First-principles data

[r2SCAN+rVV10] As1 Ba1 Bi1 Zn1 in #139, (114) surface: workfunction = 3.22 eV
[DFT-r2SCAN] Nb1 Sc1 Si1 in #129: ρ_calc = 4.93 g cm⁻³, decomposition energy ΔEd (compound minus competing phases) = 0 meV/atom, energy of cohesion = 5.74 eV atom⁻¹, total density of states (TDOS) at EF = 0.47 per eV per atom
[r2SCAN+rVV10] zinc-blende BeSe: lattice thermal conductivity along the a axis at 300 K from the Boltzmann transport equation with r2SCAN = 105.47 W/mK, b-axis κl at T = 300 K obtained by solving the BTE with the r²SCAN functional = 105.47 W/mK, c-axis κ_lat at 300 K from first-principles Boltzmann transport (r²SCAN) = 105.47 W/mK, phonon mean free path at 50% cumulative lattice thermal conductivity at 300 K (BTE, r2SCAN) = 132.1 nm, directionally averaged lattice thermal conductivity κl at 300 K for a monoisotopic composition (Peierls–Boltzmann equation, r2SCAN) = 258.56 W/mK, relative weight of four-phonon processes in the scattering of heat-conducting phonons at 300 K (r2SCAN Boltzmann transport) = 7.9 %
[DFT-r2SCAN] Ca3 Ir1 O6 in #148, (01-12) surface: ionisation energy = 4.30 eV
[rev-vdW-DF2] BeHCl in Cmc21: total magnetic moment per atom = 0.00 μB/atom
[r2SCAN+rVV10] chalcopyrite MgSnP2, (100) surface: surface energy σ = 0.97 J/m²
[derived from AMSET without the carriers' screening of phonons (r2SCAN's bands fitted to HSE06's, with spin-orbit coupling), and from the phonons' Boltzmann equation (r2SCAN)] Cu2GaAlSe4 in I-4: maximum n-type thermoelectric figure of merit at 600 K (κL scaled from 300 K) = 0.128
[DFT-r2SCAN] Ga2 Si1 Te1 in #122: highest principal lattice thermal conductivity (LTC) at 300 K from an r2SCAN phonon BTE calculation = 12.26 W/mK, proportion of κ_lat remaining with grain-boundary scattering in 50 nm grains at 300 K (r²SCAN meta-GGA) = 33.8 %
[DFT-r2SCAN] Co1 Cu1 Fe2 Pt4 in #99: maximum local magnetic moment = 3.30 μ_B, μ_0M_s = 1.04 T, magnitude of the spin polarization at the Fermi level = 53 %, E(lowest non-FM order) − E(FM) = 10 meV per magnetic atom
[DFT-r2SCAN] Cu1 K1 S3 Th1 in #63: average volume per atom = 25.1 Å^3/atom
[DFT-r2SCAN] O1 Sc4 Zr1 in #15: calculated E_gap = 0.00 eV
[DFT-r2SCAN] Cs1 O3 Pd2 in #166: total magnetic moment per atom = 0.00 μB/atom
[r2SCAN+rVV10] Sn1 Ti2 in #194 (remark: the magnetic order is undecided): total magnetic moment per atom = 0.01 μB/atom
[DFT-r2SCAN] cubic SrTiO3 in Pm-3m: average volume per atom = 11.9 Å^3/atom [measured: volume = 11.85 Å³/atom (diffraction)]
[DFT-r2SCAN] Ba3 Mn1 O9 Ta2 in #164: B0 = 148 GPa
[DFT-HSE06] As6 Ca5 Sn2 in #55: calculated E_gap = 0.81 eV
[DFT-r2SCAN] O8 Sc2 V3 in #12, (110) surface: surface energy σ = 1.28 J/m²
[DFT-PBEsol] Ga5 Mg2 in #139: bulk resistivity at room temperature = 16.7 uOhm cm
[r2SCAN+rVV10] Hg1 Se2 Te1 in #138: ρ_calc = 6.28 g cm⁻³, decomposition energy ΔEd (compound minus competing phases) = 103 meV/atom, energy of cohesion = 2.19 eV atom⁻¹, total density of states (TDOS) at EF = 0.14 per eV per atom
[DFT-r2SCAN] B1 Co6 Hf2 in #225: B0 = 222 GPa
[DFT-r2SCAN] Al1 Sb1 Te1 Zn1 in #160: calculated Eg (direct) = 1.62 eV
[DFT-HSE06] InGaSeS2 in Cc: calculated E_gap = 2.33 eV
[Meep, on r2SCAN+rVV10] CaBe2Ge2-type GdIr2Si2: 365 nm extinction ratio as a wire-grid polarizer = 24.1 dB, WGP transmittance at 365 nm = 65 %
[DFT-HSE06] Ga1 Te2 Y1 in #11: calculated E_gap = 1.30 eV
[DFT-r2SCAN] Al1 In1 S2 Se1 in #169, temperature: 300: highest principal lattice thermal conductivity (LTC) at 300 K from an r2SCAN phonon BTE calculation = 3.58 W/mK, directionally averaged lattice thermal conductivity κl at 300 K for a monoisotopic composition (Peierls–Boltzmann equation, r2SCAN) = 3.06 W/mK, relative weight of four-phonon processes in the scattering of heat-conducting phonons at 300 K (r2SCAN Boltzmann transport) = 6.8 %, phonon mean free path at 50% cumulative lattice thermal conductivity at 300 K (BTE, r2SCAN) = 119.1 nm, lattice thermal conductivity along the a axis at 300 K from the Boltzmann transport equation with r2SCAN = 2.75 W/mK, b-axis κl at T = 300 K obtained by solving the BTE with the r²SCAN functional = 2.75 W/mK
[r2SCANh] O24 Sb14 W1 in #1: formation energy per atom = -1.42 eV atom⁻¹
[DD-r2SCANH with spin-orbit coupling] Ga1 S6 Y3 in #36: smallest vertical gap relative to the band gap Eg, both from DD-r2SCANH = 0.03 eV
[Meep, on r2SCAN] Ge1 In1 Pd4 in #62: 248 nm extinction ratio as a wire-grid polarizer = 23.2 dB, WGP transmittance at 248 nm = 44 %
[r2SCANh] O8 Sn1 Ti3 in #3: electronic part of the relative permittivity (εel) = 5.47, lowest Γ-point optical vibrational wavenumber = 138 cm⁻¹, ω_max(Γ) with LO–TO splitting = 848 cm⁻¹
[DFT-HSE06] monoclinic BiScO3: formation energy per atom = -2.39 eV atom⁻¹
[DD-RSH-CAM with spin-orbit coupling] gamma-Ge3N4 in Fd-3m: calculated E_gap = 3.81 eV
[r2SCAN+rVV10, for the best-conducting or the mean polarisation] As1 Sc4 Te3 in #65 (remark: above a zero of ε1 at 1.53 eV that is too damped to count): first plasmon energy Ep (best-conducting or mean polarisation) = 16.85 eV